Calculated properties

NaIn₂GaI₄ (space group P2/m); r²SCAN; V/N 38.6 Å³/atom
Tl₂CdSnTe₃Se (space group Cm); WC; density of states within about 0.2 eV of the Fermi energy 0.392 states/eV per atom
Cd5Al3 (space group P4/mmm); PBEsol; B0 68 GPa
ordered Hf₀.₈Zr₀.₂ (space group I4/m); r²SCAN; volumetric mass density 11.82 g/cc; mean nearest-neighbor separation 3.142 Å; cell length a 7.106 Å; c-axis lattice parameter 4.481 Å; average nearest-neighbor distance at the 12-coordinate Hf site 3.173 Å
ZrNbSn (space group I4/mmm); PBEsol; V/N 20.7 Å³/atom
ScCo₃B₂ (space group P6/mmm), +2% uniaxial deformation along [11-20]; MACE-MPA-0 (machine-learned potential); V/N 10.2 Å³/atom [expt.: unstrained ScCo3B2 (P6/mmm): volume = 10.27 Å³/atom (diffraction)]
ordered PbS₀.₆Se₀.₄ (space group R-3m); optB88-vdW; V/N 29.2 Å³/atom
InGaZnO₄ (space group R3m), -1.5% uniaxial deformation along [11-20]; r²SCAN; V/N 11.6 Å³/atom
Mg2Sc2Zr (space group I4/mmm); SevenNet-l3i5 (machine-learned potential) (remark: doubtful: it relaxed to a cell whose proportions differ from the given one's by over 8%); enthalpy of formation -0.03 eV atom⁻¹
fluorite ThO₂, -0.75% uniaxial deformation along [111]; PBEsol; total energy per atom referenced to zero strain 0.592 meV/atom; σ (uniaxial, tension positive) -1.610 GPa
Cu₃ScAl₂O₆ (space group C2/m); PET-MAD-S 1.6 (machine-learned potential); B0 167 GPa
Sc₂C (space group I4₁/amd); WC; computed bandgap 0.00 eV
Sr₂CuO₂I (space group R-3m); HSE06; computed direct gap Eg,dir 4.156 eV
NaCl-type CdSe, -1.2% equibiaxial strain in (110); PBEsol+SOC; computed bandgap 0.00 eV [expt.: unstrained CdSe (hexagonal, P63mc): band gap = 1.74 eV]
η-Mn₃N₂; HSE06; computed bandgap 0.00 eV
CsNO₃ (space group Pmmn); r²SCAN; average electronic part of the relative permittivity 2.404; directionally averaged long-wavelength refractive index 1.550 [expt.: CsNO3 (hexagonal, P31): refractive index = 1.55]